Computed values

Calculations on ZnCu$_{2}$SiS$_{4}$ (I$\bar{4}$) (at the lattice parameters of Cu$_{2}$ZnSiSe$_{4}$) with GGA-PBEsol yield a calculated minimum direct band gap of 0.743 eV. Experiment gives unstrained ZnCu2SiS4 (wurtz-stannite, Pmn21) a smallest direct gap of 3.32 eV (300 K).
Calculations on MnCsBO$_{3}$ (P2$_{1}$3) with r²SCAN yield a maximum spin magnetic moment on a single atom of 4.540 μ_B.
Calculations on ordered In$_{0.5}$Ga$_{0.5}$P$_{0.5}$As$_{0.5}$ (R3m) (+1.5% strain along [0001], no Poisson relaxation) with r²SCAN (remark: without LO-TO splitting) yield a highest Γ-point phonon frequency of 314 cm^-1.
Calculations on ordered Mg$_{0.5}$Zn$_{0.5}$ (P$\bar{6}$m2) ((0001) in-plane biaxial strain of +0.75%) with GGA-PBE yield a calculated bandgap of 0.00 eV. In the lab, unstrained Mg0.5Zn0.5 (oP4 (AuCd type), Pmma) shows a band gap of 0 eV (a metal, no gap).
Calculations on ordered Ge$_{0.25}$Si$_{0.75}$ (R3m) ((0001) in-plane biaxial strain of -1%) with r²SCAN (remark: without LO-TO splitting) yield a highest Γ-point phonon frequency of 510 cm^-1. Experiment gives Ge0.25Si0.75 (diamond-type random alloy, Fd-3m) a highest zone-centre phonon of 502 cm⁻¹ (film, 300 K, Raman scattering).
With GW (G0W0 from PBE), we obtain for anatase TiO$_{2}$ a calculated minimum direct band gap of 3.852 eV. Experimentally, TiO2 (I41/amd) has a smallest direct gap of 3.98 eV (anatase, experiment quoted from earlier work).
Calculations on spinel Al$_{2}$CdSe$_{4}$ (at the lattice parameters of CdCr$_{2}$Se$_{4}$) with PET-OMat-S (machine-learned potential) yield a longitudinal wave velocity of the polycrystalline aggregate of 4.624 km s⁻¹, a polycrystalline transverse sound velocity of 2.327 km s⁻¹ and a Debye temperature from elastic wave velocities of 273.5 K.
With PET-OMat-S (machine-learned potential), we obtain for ordered HgSe$_{0.5}$Te$_{0.5}$ (P$\bar{4}$m2) a mean atomic volume of 33.9 Å³/atom.
With non-SCC DFTB (tight binding), we obtain for low cristobalite (SiO$_{2}$) (under an applied pressure of 4 GPa) a mean atomic volume of 10.9 Å³/atom. Experimentally, SiO2 (P41212) at ambient pressure has a volume of 14.11 Å³/atom (10 K, diffraction).
With LAK, we obtain for inverse perovskite LiSrH3 (Pm-3m) a compression modulus of 45 GPa.
Calculations on Ga$_{8}$Ru$_{4}$Gd (I4/mmm) ((001) in-plane biaxial strain of +1.5%) with GGA-PBEsol yield an a of 8.672 Å, a length of lattice vector c of 5.439 Å, a density ρ of 9.088 g/cm³, a mean distance to the closest neighbouring atom of 2.635 Å, a minimum distance from Ru to its nearest neighbors of 2.569 Å and a longest Ru–X distance (X = first-shell neighbor) of 2.719 Å.
Calculations on NbHf$_{3}$C$_{4}$ (Pm$\bar{3}$m) with MACE-MPA-0 (machine-learned potential) (remark: without LO-TO splitting) yield a highest Γ-point phonon frequency of 591 cm^-1.
With rVV10, we obtain for Si$_{2}$CGe (Cm) a near-Fermi-level density of states (DOS, window half-width ≈ 0.2 eV) of 0.389 states/eV per atom.
With GGA-PBEsol, we obtain for orthorhombic perovskite RuCaO$_{3}$ (ε_[100] = -1.6%, uniaxial) a longest Ca–X distance (X = first-shell neighbor) of 2.660 Å and an average lateral strain of 0.665 %.
With GGA-PBEsol, we obtain for Mo (Im-3m) a compression modulus of 278 GPa. Measurements on it find a bulk modulus of 261 GPa (293 K).
Calculations on TaNbMo2 (P2/m) with LDA yield a near-Fermi-level density of states (DOS, window half-width ≈ 0.2 eV) of 0.615 states/eV per atom and an average electron speed at the Fermi level of 6.447 10⁵ m/s.
With PBE+D3(BJ), we obtain for GaB5N4Sb2 (Amm2) a density ρ of 4.635 g/cm³, a mean distance to the closest neighbouring atom of 1.616 Å, an a of 5.908 Å, a cell length b of 2.708 Å, a length of lattice vector c of 18.96 Å and a ⟨d$_{NN}$⟩ (Sb site, 3-fold coordination) of 2.514 Å.
With GLLB-SC, we obtain for PbSiCSe (R3m) (under an applied pressure of 2 GPa) a CBM effective mass of 0.37 m₀.
With GW (G0W0 from PBE), we obtain for akimotoite (MgSiO$_{3}$) (R$\bar{3}$) a calculated minimum direct band gap of 9.264 eV. Experiment gives MgSiO3 (enstatite, Pbca) a band gap of 8.8 eV (300 K, normal-incidence specular reflectance).
Calculations on Sc2RuFeO6 (R3) with HSE (remark: doubtful) yield a maximum spin magnetic moment on a single atom of 4.146 μ_B.
Calculations on CaF2-type CoSi$_{2}$ ((001) in-plane biaxial strain of +0.8%) with vdW-DF2 yield a lowest optical-branch frequency at the BZ center (negative for an imaginary mode) of 276.4 cm^-1.
With GGA-PBEsol, we obtain for ordered GaP$_{0.4}$As$_{0.6}$ (R3m) ((0001) in-plane biaxial strain of -3%) a mean atomic volume of 20.6 Å³/atom.
Calculations on B1-MoN with GGA-PBEsol yield a near-Fermi-level density of states (DOS, window half-width ≈ 0.2 eV) of 0.808 states/eV per atom, an average electron speed at the Fermi level of 6.282 10⁵ m/s and a ΔE relative to P63mc of 402.2 meV/atom.
With GGA-PBEsol, we obtain for NiCo$_{2}$Si$_{6}$ (P$\bar{3}$m1) (remark: without LO-TO splitting) a highest Γ-point phonon frequency of 412 cm^-1.
Calculations on Si2CO6 (C222) with HSE yield a calculated bandgap of 7.81 eV.
Calculations on RbLiTa2O6 (Fm-3m) (at 5 GPa) with GGA-PBEsol yield a mean atomic volume of 12.3 Å³/atom.
With GGA-PBE, we obtain for Au2Cu2InSn (I4mm) (+3.38% shear strain between [110] and [001]) a near-Fermi-level density of states (DOS, window half-width ≈ 0.2 eV) of 0.308 states/eV per atom, a strain energy of 2.216 meV/atom and a shearing stress of 1.055 GPa.
Calculations on CuAl (R$\bar{3}$m) ((0001) in-plane biaxial strain of -2%) with optB88-vdW yield a near-Fermi-level density of states (DOS, window half-width ≈ 0.2 eV) of 0.324 states/eV per atom, an average electron speed at the Fermi level of 9.228 10⁵ m/s, a strain energy of 6.201 meV/atom and a mean in-plane stress σ$_{∥}$ (positive = tensile) of -3.965 GPa.
Calculations on AlIn$_{5}$P$_{6}$ (Cm) (ε_[001] = -1.5%, uniaxial) with HSE06@PBE yield a calculated minimum direct band gap of 1.625 eV.
Calculations on Ga$_{2}$H$_{3}$P$_{3}$O$_{9}$ (P6$_{3}$/m) with r2SCAN+rVV10 yield a mean atomic volume of 11.3 Å³/atom. Experimentally, it has a volume of 11.55 Å³/atom (diffraction).
With r2SCAN+rVV10, we obtain for MnN (I4/mmm) a net magnetization of 0.00 μ_B/atom.
Calculations on ZnMg$_{6}$S$_{7}$ (R$\bar{3}$m) with HSE yield a calculated bandgap of 2.92 eV.